K2Li2TiSe4 [C2/m] by HSE06 → volume per atom 23.2 A^3/atom
trigonal MgO₆Zn₅ [P3m1] by PBEsol → volume per atom 11.8 A^3/atom
monoclinic HfS₅SeSn₂ [Cm], uniaxially strained by -3% along [001] by optB88-vdW → volume per atom 23.7 A^3/atom
orthorhombic Al₂Ru [Fddd], under biaxial strain of +0.5% in the (100) plane by PBEsol → volume per atom 13.8 A^3/atom
cubic ScTiW₄ [F4̄3m] by mBEEF → volume per atom 17.3 A^3/atom
β-BMn by HSE06 (remark: doubtful) → volume per atom 9.3 A^3/atom [measured: volume = 8.58 Å³/atom (diffraction)]
hexagonal C₂SiTi [P6₃mc] by r²SCAN → volume per atom 11.7 A^3/atom
monoclinic BGa₂InSb₄ [Pm] by HSE06 → volume per atom 27.4 A^3/atom
B1 CTi, uniaxially strained by +0.75% along [001] by HSE06 → volume per atom 10.0 A^3/atom [measured: unstrained CTi (Fm-3m): volume = 10.13 Å³/atom (diffraction)]
tetragonal AuPt₅ [P4/mmm], under biaxial strain of +1.2% in the (001) plane by r²SCAN+SOC → volume per atom 15.7 A^3/atom
rhombohedral Au₃Ba₂ [R3̄m] by r²SCAN → volume per atom 32.1 A^3/atom
orthorhombic FNbO₂ [Imma] by r²SCAN → volume per atom 15.2 A^3/atom
monoclinic BiNa₂Te₄Y [P2/m], under biaxial strain of +1% in the (100) plane by PBEsol → volume per atom 31.8 A^3/atom
Cu2CaGeTe4 [I-42m] by HSE06 → volume per atom 30.6 A^3/atom
orthorhombic O₃SrZr [Pnma], under biaxial strain of +2% in the (001) plane by PET-OMat-S (machine-learned potential) → volume per atom 14.5 A^3/atom [measured: unstrained O3SrZr (Pnma): volume = 13.79 Å³/atom (diffraction)]
tetragonal PtTa₇ [I4/mmm], uniaxially strained by -1.5% along [100] by HSE06 → volume per atom 17.4 A^3/atom
monoclinic F₈SnSr₂ [C2/m] by PBEsol → volume per atom 15.7 A^3/atom
tetragonal SSeSnSr [P4/mmm] by r²SCAN0 → volume per atom 27.5 A^3/atom
tetragonal FeNi₃ [P4/mmm] by MACE-MPA-0 (machine-learned potential) (remark: not the ground state) → volume per atom 11.2 A^3/atom [measured: FeNi3 (Pm-3m): volume = 11.14 Å³/atom (diffraction)]
InTaO4 [Cmmm], +3% biaxial strain in the (001) plane by HSE06 → volume per atom 12.9 A^3/atom [measured: unstrained InTaO4 (P2/c): volume = 11.98 Å³/atom (diffraction)]
orthorhombic Ca₂InN₄P [Pmn2₁] by r²SCAN+D4 → volume per atom 14.2 A^3/atom
wurtzite BeS [P6₃mc], at 4.5 GPa by AM05 → volume per atom 13.6 A^3/atom
monoclinic MnPtS₄ [P2/m] by rVV10 (remark: not the ground state) → volume per atom 18.9 A^3/atom
orthorhombic AlAsGa₃P₂Sb [Pmm2] by HISS → volume per atom 22.6 A^3/atom